Calculated properties

Calculations on RuGa2 [Fddd] with PBEsol yield a ΔHf of -0.44 eV atom⁻¹. Experiment gives RuGa2 (Fddd) a formation enthalpy of -123 kJ/mol, or -0.425 eV per atom (give or take 0.017, by direct synthesis calorimetry).

With LAK, we obtain for tetragonal Mg3SrSiN4 [I41/a] a cell volume per atom of 12.6 Å^3/atom. As measured, it has a volume of 12.40 Å³/atom (293 K, diffraction).

Calculations on monoclinic CuBaB2O5 [C2] with r2SCAN+D4 yield a net magnetic moment μ of 0.11 μB per atom.

Calculations on rock-salt ytterbium(II) sulfide [Fm-3m] with optB86b-vdW yield a lattice parameter along the a axis of 5.521 angstrom. When YbS (Fm-3m) is measured, a = 5.696 Å (cubic).

Calculations on rhombohedral trinickel tellurate [R3] with vdW-DF3-opt2 yield a longitudinal wave velocity vl of 6.59 km s⁻¹, a transverse sound velocity of 3.40 km s⁻¹ and a T_Debye of 518 K.

With BEEF-vdW, we obtain for Na2ZnGe2S6 [Cc] a ΔHf of -0.75 eV atom⁻¹.

Calculations on LiCrGe2O6 [P21/c] with r2SCAN yield a net magnetic moment μ of 0.30 μB per atom.

Calculations on zinc-blende GaSb [F-43m] with vdW-DF2 yield a ΔHf of -0.18 eV atom⁻¹. As measured, it has a formation enthalpy of -41.7 kJ/mol (ZnS type, 298 K).

Calculations on cubic BaZrO3 [Pm-3m] with r2SCAN+rVV10 yield an incompressibility of 168 GPa.

Calculations on tetragonal thallium monoselenide (on the r2SCAN+rVV10 structure) with LC-ωPBE yield a computed band gap Eg of 4.54 eV. When it is measured, the band gap is 0.74 eV (298 K).

Calculations on orthorhombic SnCu2Tl2S4 [Ibam] with revPBE yield a cell volume per atom of 24.9 Å^3/atom. As measured, it has a volume of 22.58 Å³/atom (175 K, diffraction).

With HSEsol, we obtain for YAP (yttrium monoaluminate) a high-frequency relative permittivity of 3.73. Measurements on it find an electronic permittivity of 3.7 (orthorhombic distorted perovskite (Pbnm), single crystal, along c, 300 K, spectroscopic ellipsometry).